Simulation summary

r2SCAN+D3(BJ) predicts that HfS3 (P21/m) has a lattice parameter a of 5.104 angstrom, a lattice parameter b of 3.595 angstrom and a lattice parameter c of 8.968 angstrom. Experiment gives it a = 5.114, b = 3.608, c = 8.974 Å (monoclinic ZrSe3-type, powder XRD, on the paper's own axes).
r2SCAN meta-GGA gives As2CuPd7 (I4/mmm, #139) a lattice parameter a of 3.973 angstrom and a lattice parameter c of 19.87 angstrom.
r2SCAN meta-GGA predicts that Cd_Al in ordered Sc0.25In0.25Al0.5N (C2/m, #12) (1 in 8) has a lattice parameter a of 10.27 angstrom, a lattice parameter b of 3.099 angstrom, a lattice parameter c of 5.322 angstrom, a doped-site bond distance d_avg, averaged over the 6 nearest neighbours of 2.273 angstrom and a relative change in volume per atom of 3.128 %.
r2SCAN meta-GGA gives Ge2Si4Sn (Imm2, #44) a lattice parameter a of 4.000 angstrom, a lattice parameter b of 4.005 angstrom and a lattice parameter c of 39.76 angstrom.
r2SCAN meta-GGA predicts that Bi3NbO7 (C2221, #20) has a lattice parameter a of 7.880 angstrom, a lattice parameter b of 10.92 angstrom and a lattice parameter c of 7.612 angstrom.
r2SCAN meta-GGA gives Mo_Nb in ordered Ta0.5Nb0.5C (P4/nmm, #129) (1 in 8) a lattice parameter a of 3.155 angstrom, a lattice parameter c of 8.938 angstrom, a doped-site bond distance d_avg, averaged over the 6 nearest neighbours of 2.233 angstrom and a relative change in volume per atom of -0.498 %.
r2SCAN meta-GGA predicts that Li substituting for Cu (7-fold site) in SrCu3Ge2 (P63/mmc) (1 in 18) has a lattice parameter a of 4.127 angstrom, a lattice parameter c of 14.48 angstrom, a doped-site bond distance d_avg, averaged over the 7 nearest neighbours of 2.552 angstrom and a relative change in volume per atom of 0.527 %.
DFT (PBEsol) gives Li substituting for Cu in TiCuAl4 (I4/mmm) (1 in 4) a lattice parameter a of 6.310 angstrom, a lattice parameter c of 5.557 angstrom, a doped-site bond distance d_avg, averaged over the 10 nearest neighbours of 2.695 angstrom and a relative change in volume per atom of 1.124 %.
DFT (PBEsol) predicts that a (100) film of CaMgPt2Al (about 10 Å thick) has a lattice parameter a of 4.089 angstrom, a lattice parameter b of 11.50 angstrom, an average nearest-neighbour interatomic distance of 2.617 angstrom and a vertical distance between the top and bottom atoms of 8.476 angstrom.
r2SCAN meta-GGA predicts that P_Se in AsSe3Y4 (Pm-3m, #221) (1 in 12) has a lattice parameter a of 5.770 angstrom, a doped-site bond distance d_avg, averaged over the 6 nearest neighbours of 2.768 angstrom and a relative change in volume per atom of -0.168 %.
r2SCAN meta-GGA predicts that AlRh7 (Fm-3m, #225) has a lattice parameter a of 7.588 angstrom.
DFT (PBEsol) predicts that lithium stannate (Cmc21, #36) has a lattice parameter a of 10.05 angstrom, a lattice parameter b of 5.601 angstrom, a lattice parameter c of 5.088 angstrom, a D_calc of 4.186 g/cm3, an average nearest-neighbour interatomic distance of 1.943 angstrom and an average distance d_avg from O to the 4 nearest atoms of 1.986 angstrom. When Li2SnO3 (β, C2/c) is measured, the density is 4.98 g/cm³ (single crystal, X-ray density, X-ray diffraction).